| crystal | symmetry | system | functional | remark | result | observed |
|---|---|---|---|---|---|---|
| MgZn4SSe4 | I-4m2 | on the lattice of CdZn4SSe4 | LDA | doubtful: the result may owe much to the strain of another method's geometry | computed E$_{gap}$ 1.28 eV | - |
| Zr$_4$PdZn | No. 65 | - | SevenNet-l3i5 (machine-learned potential) | - | bulk modulus B 103 GPa | - |
| ZnAlAsS | No. 160 | - | PBEsol | - | mean atomic volume 21.1 Å³ per atom | - |
| GePtO$_4$ | No. 109 | - | SevenNet-l3i5+D3(BJ) (machine-learned potential) | - | mean atomic volume 10.5 Å³ per atom | - |
| Cd$_5$Se$_4$Te | No. 12 | - | HSE06 | - | computed E$_{gap}$ 0.00 eV | CdSe0.8Te0.2 (alloy, P63mc): band gap = 1.56 eV (film, optical absorption) |
| Ta2MoCN2 | Ama2 | - | PBEsol | without LO-TO splitting | highest-frequency Γ mode without LO–TO splitting 750 cm⁻¹ | - |
| RbKMg$_2$Sb$_2$ | No. 99 | - | HSE06 | - | computed E$_{gap}$ 1.76 eV | - |
| NbCoSi | No. 216 | +4.5% [111] uniaxial strain | r2SCAN | without LO-TO splitting | highest-frequency Γ mode without LO–TO splitting 335 cm⁻¹ | - |
| CsGaTe$_2$ | No. 15 | - | LDA | - | mean atomic volume 35.9 Å³ per atom | - |
| Ti$_4$CP$_2$N | No. 164 | - | PBEsol | - | E$_{form}$ -1.35 eV atom⁻¹ | - |
| cesium tantalate | No. 65 | - | r2SCAN | - | conduction-band effective mass 0.50 m0 | - |
| Fr$_2$LaInI$_6$ | No. 225 | - | DD-RSH-CAM | - | computed direct gap E$_g$,dir 3.826 eV | - |
| WMoRhAl9 | P312 | - | PBEsol | - | lowest optical phonon frequency at Γ (imaginary shown as negative) 109.4 cm⁻¹; phonon-limited basal-plane resistivity at 300 K 41.65 μΩ·cm; phonon contribution to the c-axis resistivity at 300 K 57.81 μΩ·cm; λ$_e$-ph 0.272; electron mean free path at 300 K 8.287 nm | - |
| Ti2RuCu | Fm-3m | - | LDA | - | average DOS within approximately ±0.2 eV of the Fermi level 0.792 states/eV per atom; mean Fermi speed 3.259 10⁵ m/s | - |
| Ca$_3$VO$_4$ | No. 65 | - | PET-OMat-S (machine-learned potential) | not the ground state | Debye temperature from elastic constants 645.3 K | - |
| Rb2ZnSnTe4 | I-42m | - | OFR2 | - | E$_{form}$ -0.70 eV atom⁻¹ | - |